According to revTPSS, CoPdSi2 (P21) (-4.5% biaxial strain in the (001) plane) has a density of states N(E) averaged over approximately E_F ± 0.2 eV of 0.386 states/eV per atom. At the LAK level, CuLiN2Pb (P-4m2) (remark: doubtful) shows a density of states N(E) averaged over approximately E_F ± 0.2 eV of 0.113 states/eV per atom. At the PBEsol+SOC level, PdTe2 (P-3m1) (at a pressure of 6 GPa) shows a density of states N(E) averaged over approximately E_F ± 0.2 eV of 0.475 states/eV per atom and an average Fermi velocity of 6.600 10⁵ m/s. At the DFT-LDA level, CNb2Sn MAX phase (P63/mmc) shows a density of states N(E) averaged over approximately E_F ± 0.2 eV of 0.417 states/eV per atom. At the GGA-PBE level, Co6MoNb (P-6m2) (under uniaxial strain of -1.2% in the [11-20] direction) shows a density of states N(E) averaged over approximately E_F ± 0.2 eV of 0.831 states/eV per atom, a near-E_F spin polarization of 6.88 %, a maximum local spin moment of 0.426 Bohr magnetons, an E(ε) − E(0) of 1.896 meV atom⁻¹ and a uniaxial tensile stress (negative in compression) of -4.134 GPa. At the GGA-PBE level, Co3PdTe4 (P2/m) (remark: doubtful) shows a density of states N(E) averaged over approximately E_F ± 0.2 eV of 0.929 states/eV per atom. In the lab, unstrained FePt (P4/mmm) shows an ordered moment of 2.8 μB (for Fe). According to GGA-PBE, FePt (Pm-3m) (at the lattice parameters of CoFe) has a density of states N(E) averaged over approximately E_F ± 0.2 eV of 1.293 states/eV per atom, an average Fermi velocity of 3.741 10⁵ m/s, a near-E_F spin polarization of -43.95 % and a maximum local spin moment of 2.471 Bohr magnetons. According to GGA-PBE, BaCaO6V2 (P-6m2) (remark: doubtful) has a density of states N(E) averaged over approximately E_F ± 0.2 eV of 0.473 states/eV per atom and a near-E_F spin polarization of 78.15 %. At the LDA+SOC level, RuIr3Ni2Si3 (P3m1) shows a density of states N(E) averaged over approximately E_F ± 0.2 eV of 0.676 states/eV per atom. At the rev-vdW-DF2 level, C4GePb2Si3 (R3m) shows a density of states N(E) averaged over approximately E_F ± 0.2 eV of 0.162 states/eV per atom. According to r2SCAN meta-GGA, KFe2BiAs (I4mm) (+0.75% biaxial strain in the (100) plane) has a density of states N(E) averaged over approximately E_F ± 0.2 eV of 0.459 states/eV per atom, a near-E_F spin polarization of -1.98 % and a maximum local spin moment of 2.322 Bohr magnetons. At the WC level, Heusler CuRh2Sn (Fm-3m) shows a density of states N(E) averaged over approximately E_F ± 0.2 eV of 0.404 states/eV per atom and an average Fermi velocity of 5.038 10⁵ m/s. At the r2SCAN meta-GGA level, epsilon-NbN (P63/mmc) (started as P63/mmc) shows a density of states N(E) averaged over approximately E_F ± 0.2 eV of 0.551 states/eV per atom. At the GGA-PBEsol level, Mg3Sr (P63/mmc) (ε_biax = +0.75% in the (0001) plane) shows a density of states N(E) averaged over approximately E_F ± 0.2 eV of 0.705 states/eV per atom and an average in-plane normal stress (+ tensile, − compressive) of 0.366 GPa. According to GGA-PBE, B2CoFe (Pmn21) has a density of states N(E) averaged over approximately E_F ± 0.2 eV of 0.602 states/eV per atom, a near-E_F spin polarization of -66.29 % and a maximum local spin moment of 1.257 Bohr magnetons. According to rev-vdW-DF2, TaMoSe2Te2 (P3m1) (+0.8% biaxial strain in the (0001) plane) has a density of states N(E) averaged over approximately E_F ± 0.2 eV of 0.519 states/eV per atom, an E(ε) − E(0) of 1.437 meV atom⁻¹ and an average in-plane normal stress (+ tensile, − compressive) of 1.316 GPa. According to GGA-PBE, SnGe (I-4m2) has a density of states N(E) averaged over approximately E_F ± 0.2 eV of 0.456 states/eV per atom and an average Fermi velocity of 12.06 10⁵ m/s. According to DFT-LDA, Ti2S2SeTe (P3m1) has a density of states N(E) averaged over approximately E_F ± 0.2 eV of 0.390 states/eV per atom. At the GGA-PBEsol level, Al2CuRh (Fm-3m) shows a density of states N(E) averaged over approximately E_F ± 0.2 eV of 0.349 states/eV per atom and an average Fermi velocity of 8.562 10⁵ m/s. At the r2SCAN meta-GGA level, D022 Al3V (remark: doubtful) shows a density of states N(E) averaged over approximately E_F ± 0.2 eV of 0.160 states/eV per atom. At the r2SCAN meta-GGA level, InAgTe2 (P-421m) (+3% biaxial strain in the (100) plane) (remark: doubtful) shows a density of states N(E) averaged over approximately E_F ± 0.2 eV of 0.183 states/eV per atom. According to GGA-PBEsol, C2SiTa (P3m1) has a density of states N(E) averaged over approximately E_F ± 0.2 eV of 0.487 states/eV per atom and an average Fermi velocity of 3.334 10⁵ m/s. At the GGA-PBEsol level, Cu4In3Sn (Pmm2) shows a density of states N(E) averaged over approximately E_F ± 0.2 eV of 0.334 states/eV per atom. At the GGA-PBEsol level, InO2Ta (R-3m) (at a pressure of 15 GPa) shows a density of states N(E) averaged over approximately E_F ± 0.2 eV of 0.291 states/eV per atom. According to WC, AuCu (Amm2) has a density of states N(E) averaged over approximately E_F ± 0.2 eV of 0.256 states/eV per atom and an average Fermi velocity of 11.55 10⁵ m/s. At the GGA-PBEsol level, AlGaPt6 (P4/mmm) (at a pressure of 1.5 GPa) shows a density of states N(E) averaged over approximately E_F ± 0.2 eV of 0.637 states/eV per atom. According to DFT-LDA, HfSi4Ti3 (Pm) (ε_biax = +1% in the (001) plane) has a density of states N(E) averaged over approximately E_F ± 0.2 eV of 0.308 states/eV per atom. At the vdW-DF2 level, NbO4Sn (Cmmm) shows a density of states N(E) averaged over approximately E_F ± 0.2 eV of 0.298 states/eV per atom. At the GGA-PBEsol level, Co5Fe3 (Pmm2) (ε_biax = +1.6% in the (010) plane, all other strains zero) (remark: doubtful) shows a density of states N(E) averaged over approximately E_F ± 0.2 eV of 1.615 states/eV per atom, a near-E_F spin polarization of 14.18 %, a maximum local spin moment of 1.876 Bohr magnetons, an E(ε) − E(0) of 6.559 meV atom⁻¹ and an average in-plane normal stress (+ tensile, − compressive) of 6.612 GPa. At the r2SCAN meta-GGA level, Zr2GaBi (Amm2) shows a density of states N(E) averaged over approximately E_F ± 0.2 eV of 0.333 states/eV per atom and an average Fermi velocity of 3.840 10⁵ m/s. According to GGA-PBE, BiCuS2 (P3m1) has a density of states N(E) averaged over approximately E_F ± 0.2 eV of 0.551 states/eV per atom. According to BLYP, NiCuAl2 (P4mm) has a density of states N(E) averaged over approximately E_F ± 0.2 eV of 0.312 states/eV per atom and an average Fermi velocity of 6.801 10⁵ m/s.